Computed values

r2SCANh gives rhombohedral yttrium oxide fluoride a calculated lowest direct bandgap of 6.38 eV, a theoretical density of 5.26 g/cm3 and a ΔE vs. competing phases of -29 meV/atom. In the lab, it shows a band gap of 7.2 eV (powder) and a density of 5.23 g/cm³ (rhombohedral, powder, X-ray density, X-ray diffraction).

diffusion Monte Carlo on cohesion (with LDA's fixed nodes, against r2SCAN+rVV10) gives Ruddlesden-Popper Ba2ZrS4 a cohesive energy correction ΔE_coh from diffusion quantum Monte Carlo of -0.22 eV atom⁻¹.

r²SCAN predicts that GdAuIn [P-62m] has a volume of 23.3 A^3/atom. Experiment gives GdAuIn (P-62m) a volume of 22.68 Å³/atom (diffraction).

HSEsol gives LiTlHgTe2 [I-4m2] a magnetic moment per atom of 0.00 Bohr magnetons per atom.

r2SCAN+rVV10 predicts that NaCaCl3 [Imm2] has a volume of 26.4 A^3/atom.

r²SCAN predicts that Na3LaAl2P4 [P2/c] has a volume of 22.4 A^3/atom.

r²SCAN gives ErMoAl4Ge2 [R-3m] an enthalpy of formation of -0.24 eV atom⁻¹.

HSE gives B2CS [I-42d] a calculated lowest direct bandgap of 2.22 eV.

r²SCAN gives AsOF [P31] a magnetic moment per atom of 0.00 Bohr magnetons per atom.

r2SCANh predicts that Li2MgCdAs2 [P-4m2] has an enthalpy of formation of -0.76 eV atom⁻¹.

HSE gives Y2Ti2O5Se2 [I4/mmm] a magnetic moment per atom of 0.00 Bohr magnetons per atom.

r2SCAN+U predicts that Ac3BiFe4O12 [Pm] has a site magnetic moment (max.) of 3.92 μ_B, a magnetization of 0.00 T and a min(E_non-FM) − EFM of -252 meV per magnetic atom.